compound; space group; system; method; remark; result; experiment
matlockite-type YOCl; -; applied [001]–[100] shear of +3.38%; DFT (LDA); without LO-TO splitting; highest zone-center phonon frequency 537 cm⁻¹; -
IrMgAs2; R3m, no. 160; at 1.5 GPa; DFT (PBE); -; "density of states within about 0.2 eV of the Fermi level 0.527 states/eV per atom; mean Fermi velocity 4.854 10⁵ m/s"; -
ZrTiO4; Cmmm; -1.5% uniaxial strain along [001]; DFT (LDA); -; "energy relative to the unstrained cell 3.019 meV/atom; uniaxial stress, positive in tension -5.698 GPa"; -
Mn2CaPAs; I4mm, no. 107; -; DFT (PBEsol); -; "density 5.439 g/cm³; mean distance to the nearest neighbour 2.420 Å; lattice constant a 3.803 Å; lattice constant c 10.80 Å; mean distance from the Mn site to its 4 nearest neighbours 2.298 Å"; -
PtZrS2Se2; P-3m1, no. 164; -; r2SCAN+rVV10; -; volume 22.5 Å³ per atom; -
PbAs2S4; Pnma, no. 62; at 2 GPa; DFT (PBE); -; mean electron effective mass 0.25 electron masses; -
AlGa2P3; I-4m2, no. 119; (001)-plane biaxial strain: -0.8%; DFT (PBE); -; volume 20.7 Å³ per atom; -
AgNaCl2; P4/mmm, no. 123; -; PET-MAD-S 1.6 (machine-learned potential); -; lowest optical phonon at the zone centre (negative if imaginary) 54.73 cm⁻¹; -
ZrGeO4; Pmc21; -; MACE-MPA-0 (machine-learned potential); without LO-TO splitting; highest zone-center phonon frequency 674 cm⁻¹; ZrGeO4 (I41/a): highest zone-centre phonon 802 cm⁻¹ (powder, Raman spectroscopy)
Zr2HfSiO8; P-4m2, no. 115; -; DFT (PBE); -; volume 10.9 Å³ per atom; -
Ag2AlBZrO6; R3m, no. 160; -; GW (G0W0@PBE); -; computed band gap 1.98 eV; -
Mg2GeZnO4; R3m, no. 160; -; LAK; -; computed smallest direct gap 2.782 eV; -
α-HMnO2; -; initial structure Pmc2_1; PBE+U; "not the ground state; doubtful: it includes the strain energy of another functional's geometry"; energy relative to the P21/c structure -0.63 meV/atom; -
Ge3SiO8; R-3; +1.2% biaxial strain in the (0001) plane; r2SCAN+D3(BJ); -; mean electron effective mass 0.22 electron masses; -
Si2N2O; Cmc2_1, no. 36; (010)-plane biaxial strain: +3%; GW (G0W0@PBE); -; computed band gap 6.36 eV; -
W3MoS8; Imm2; -3% biaxial strain in the (010) plane; PBE+D3(BJ); -; computed band gap 0.91 eV; Mo0.25W0.75S2 (alloy, P63/mmc): band gap 2.27 eV (1 layer, 300 K, scanning tunnelling spectroscopy)
SnTiBa2O6; Fm-3m, no. 225; -; DFT (PBE); -; "lowest optical phonon at the zone centre (negative if imaginary) 115.3 cm⁻¹; mean electronic relative permittivity 5.334; long-wavelength refractive index (mean over directions) 2.310; birefringence (extraordinary less ordinary index) 0.000"; -
Zn3MgO4; P-4m2, no. 115; uniaxial [110] strain of +4.5%; MACE-MPA-0 (machine-learned potential); -; volume 12.5 Å³ per atom; -
rock-salt PbSe; Fm-3m, no. 225; (001)-plane biaxial strain: +1.6%; DFT (r2SCAN); -; "hole mass (harmonic mean over directions) 0.149 m_e; energy relative to the unstrained cell 6.019 meV/atom; mean in-plane stress, positive in tension 1.995 GPa"; unstrained PbSe (Fm-3m): hole mass 0.34 m_e (weighted average)
Mn2CuAgAs2; Pm, no. 6; uniaxial [100] strain of +1.5%; DFT (PBE); -; "density of states within about 0.4 eV of the Fermi level 0.450 states/eV per atom; largest spin moment on one atom 3.451 μB; energy relative to the unstrained cell 0.659 meV/atom; uniaxial stress, positive in tension 1.091 GPa"; -
Hf2CN; R-3m; +0.5% uniaxial strain along [100]; DFT (PBE); -; volume 12.2 Å³ per atom; -
NaLiClBr; R3m; -0.75% uniaxial strain along [0001]; GW (G0W0@PBE); -; computed smallest direct gap 7.044 eV; -
MoReO6; P4mm, no. 99; uniaxial [100] strain of +3%; DFT (PBEsol); -; "density of states within about 0.2 eV of the Fermi level 0.165 states/eV per atom; uniaxial stress, positive in tension 6.513 GPa"; -
Mn2PtPdNi4; Pmmm; -; DFT (PBEsol); -; net magnetic moment 1.15 μB per atom; -